DFT results

[DFT-PBE] Mg6Pd in Cmcm: ΔHf = -0.24 eV/atom; vs experiment: Mg6Pd (Mg6Pd intermetallic, F-43m): formation enthalpy = -197.4 kJ/mol (direct drop calorimetry)
[DFT-HSE06] KBaPaO4 in P4/mmm: calculated Eg^dir = 4.54 eV